With r2SCAN meta-GGA, we obtain for LiSe5Sn4 in #87 a calculated energy gap of 0.00 eV.

With r2SCAN meta-GGA, we obtain for Ge7O32WZr8 in #82 a maximum local magnetic moment of 0.76 Bohr magnetons, a Js of 0.00 T and an energy of the lowest non-ferromagnetic order relative to the ferromagnetic state of -2 meV per magnetic atom.

With r2SCAN+U, we obtain for spessartine (Al2Mn3O12Si3) a ρ of 4.19 g/cm³ and a ΔE vs. competing phases of -19 meV per atom. Measurements on Al2Mn3O12Si3 (Ia-3d) find a density of 4.19 g/cm³ (garnet (spessartine), pure synthetic).

With r2SCAN+rVV10, we obtain for PbHfS3 in Pnma an atomic volume of 23.5 Å³/atom. Measurements on it find a volume of 23.40 Å³/atom (diffraction).

Calculations on InO3Sb in #33 with r2SCAN meta-GGA yield an atomic volume of 13.8 Å³/atom.

With r2SCAN meta-GGA, we obtain for Zr3GeC in Cmcm a ρ of 6.79 g/cm³, a ΔE vs. competing phases of 0 meV per atom, a cohesive energy (E_coh) of 6.62 eV/atom and a DOS(EF) of 0.49 per eV per atom.

Calculations on AsOY2 in #59 with r2SCAN+rVV10 yield a B0 of 94 GPa.

Calculations on Ni2Si2Th in #129 with r2SCAN meta-GGA yield a ρ of 8.63 g/cm³, a ΔE vs. competing phases of -75 meV per atom, a cohesive energy (E_coh) of 5.79 eV/atom and a DOS(EF) of 0.37 per eV per atom. Experiment gives Ni2Si2Th (ThCr2Si2 type, I4/mmm) a density of 8.49 g/cm³ (X-ray density, X-ray diffraction).

With r2SCAN+rVV10, we obtain for Ca3CdSe4 in P-43m a rigidity modulus of 6 GPa and an E-modulus of 17 GPa.

With HSE06 hybrid DFT, we obtain for Bi2AsS2 in C2/m a calculated energy gap of 0.63 eV.

With r2SCAN meta-GGA, we obtain for C4Ca4NNi3 in #12 an E_form of -0.35 eV/atom.

Calculations on alpha-cristobalite O2Si in #92 with r2SCAN+rVV10 yield an E_form of -3.04 eV/atom. Experiment gives it a formation enthalpy of -909.5 kJ/mol, or -3.142 eV/atom (α-cristobalite, 298 K).